DFT results

crystal & symmetry & system & functional & remark & result & measured \\
\hline
Ir$_7$Al & Fm$\bar{3}$m, No. 225 & neutral vacancy on the Ir sublattice (next to 12 Ir), 32-atom cell, Al-rich & DFT-r2SCAN & doubtful & formation enthalpy 2.20 eV & - \\
RuPdO$_4$ & Cmmm, No. 65 & - & DFT-r2SCAN & - & average volume per atom 10.6 A^3/atom & - \\
Zr5Ti4Ir4 & I4/m & (110) surface, 7.5 Å film & DFT (LDA) & - & workfunction 3.07 eV & - \\
Fe$_2$Hf$_3$Si$_4$ (010) & C2/m, No. 12 & 7.8 Å film & DFT-HSE06 & - & calculated band gap 0.00 eV & - \\
NaDySe$_2$ (11$\bar{2}$0) & R$\bar{3}$m, No. 166 & 4.1 Å film & DFT-HSE06 & doubtful: this k-mesh is coarse for a metal & E$_{vac}$ − E$_{CBM}$ 2.46 eV & - \\
Gd$_2$Au$_2$Sn & P4/mbm, No. 127 & Sb on the Sn site, 1 in 6 & DFT-PBEsol & - & unit-cell edge length a 7.864 Å; c-axis lattice parameter 3.773 Å; avg. dopant–NN distance (14 neighbors) 3.443 Å; atomic volume change ΔΩ/Ω$_0$ 0.199 % & - \\
Zr$_5$AlSn$_2$ & C2/c, No. 15 & neutral Zr on the Al site, 32-atom cell & DFT-PBEsol & - & density of states N(E) averaged over approximately E$_F$ ± 0.4 eV 1.012 states/eV per atom & - \\
Y$_2$C (001) & Fd$\bar{3}$m, No. 227 & 5.1 Å film & DFT (LDA) & - & workfunction 2.21 eV & Y2C (R-3m): work function 2.9 eV (polycrystal, photoelectron spectroscopy) \\
Bi2OS2 & P4/nmm & C substituting for S (4-fold site), 12.5% C & rVV10 & doubtful: the moment doesn't fit the electron count, so bands are partly filled on this k-mesh & net spin magnetization integrated over the cell 1 Bohr magnetons; maximum local spin moment 0.701 Bohr magnetons & - \\
MgSc2InN & P4/mmm & O substituting for N, 1 in 8 & SevenNet-l3i5 (machine-learned potential) & - & ΔE$_{sub}$ -2.30 eV & - \\
PdPt$_7$Te$_{12}$ & Pm, No. 6 & - & DFT-PBEsol & - & ΔH$_f$ -0.39 eV/atom & - \\
CaMgGe (100) & Pnma, No. 62 & 11.1 Å film & MS-PBEl & - & ionization energy 1.96 eV & - \\
K2CdSnS4 & C2 & - & DFT-PBEsol & - & calculated max. energy gap near E$_F$ 1.886 eV; calculated occupied-unoccupied gap 1.886 eV & K2CdSnS4 (monoclinic): band gap 2.2 eV \\
BaAu$_3$Ge & I4mm, No. 107 & - & PET-OMAD-S (machine-learned potential) & - & average volume per atom 22.7 A^3/atom & - \\
Nb3Ir & Pm-3n & Re substituting for Ir, 1 in 8 & TM & - & density of states N(E) averaged over approximately E$_F$ ± 0.4 eV 0.724 states/eV per atom & - \\
Sc$_5$InN$_6$ & P2/m, No. 10 & Mg on the Sc site (site 3 of 3), 1 in 10 & DFT-r2SCAN & - & ΔE$_{sub}$ 3.50 eV & - \\
YZnSbO & P4/nmm, No. 129 & neutral Sb self-interstitial, 32-atom cell, from the pure elements & N12 & doubtful: it includes the strain energy of another functional's geometry & formation enthalpy 1.79 eV & - \\
VPO5 & - & neutral V-on-P antisite in a sheet, 28-atom cell & DFT-PBEsol & - & E$_{vac}$ − E$_{CBM}$ 6.05 eV & - \\
6H-ZnS & - & Pt on the Zn site (site 1 of 3), 16.7% Pt & DFT-r2SCAN & - & unit-cell edge length a 3.786 Å; c-axis lattice parameter 18.84 Å; avg. dopant–NN distance (4 neighbors) 2.351 Å; atomic volume change ΔΩ/Ω$_0$ -0.430 % & - \\
Ag$_3$Cl$_5$F & Imm2, No. 44 & - & SCAN+rVV10 & - & density of states N(E) averaged over approximately E$_F$ ± 0.4 eV 0.609 states/eV per atom & - \\
Rh$_4$Zn$_2$SnSi & P4/mmm, No. 123 & Bi on the Sn site, 1 in 4 & PET-MAD-S 1.6 (machine-learned potential) & - & ΔE$_{sub}$ 1.71 eV & - \\
wurtsalt ZnZrN$_2$ & - & P on the N site (6-fold site), 1 in 18 & DFT-HSE06 & - & ΔE$_{sub}$ 1.20 eV & - \\
thortveitite (Sc2Si2O7) & C2/m & Ru substituting for Sc, 1 in 8 & r²SCAN+rVV10 & - & net spin magnetization integrated over the cell 1 Bohr magnetons; maximum local spin moment 0.731 Bohr magnetons & - \\
LuScMn$_3$FeC$_4$ & C2, No. 5 & - & DFT-r2SCAN & - & calculated band gap 0.00 eV & - \\
Zn2Ge3O8 & C2/m & (100) surface, 4.8 Å film & DFT-PBEsol & - & E$_{vac}$ − E$_{CBM}$ 3.61 eV & - \\
Nb$_4$Co$_5$Ni$_3$ & Pm, No. 6 & - & PET-OMat-S (machine-learned potential) & - & bulk modulus B$_0$ 193 GPa & - \\
BeTlCl3 & C2/m & - & DFT-r2SCAN & - & average volume per atom 25.2 A^3/atom & - \\
Zr$_4$SiC$_2$ & P2$_1$/m, No. 11 & neutral vacancy on the Zr sublattice (16-fold site), 28-atom cell & DFT-r2SCAN & - & density of states N(E) averaged over approximately E$_F$ ± 0.4 eV 0.475 states/eV per atom & - \\
SrHfO$_3$ & Cmcm, No. 63 & - & DFT-HSE06 & - & calculated max. energy gap near E$_F$ 5.596 eV; calculated occupied-unoccupied gap 5.596 eV & SrHfO3 (cubic perovskite, Pm-3m): band gap 6.1 eV \\
Rh$_2$Co (10$\bar{1}$0) & P$\bar{3}$m1, No. 164 & 9.1 Å film & DFT-PBEsol & - & workfunction 4.90 eV & - \\
TiSe$_2$ (001) & Fd$\bar{3}$m, No. 227 & 5.0 Å film & DFT-r2SCAN & - & surface energy 0.36 J m⁻² & - \\
Rb$_2$Sb$_2$Al$_2$O$_7$ & P$\bar{3}$m1, No. 164 & F on the O site (5-fold site), 1 in 14 & DFT-HSE06 & - & calculated max. energy gap near E$_F$ 1.861 eV; calculated occupied-unoccupied gap 1.565 eV; net spin magnetization integrated over the cell 1 Bohr magnetons & - \\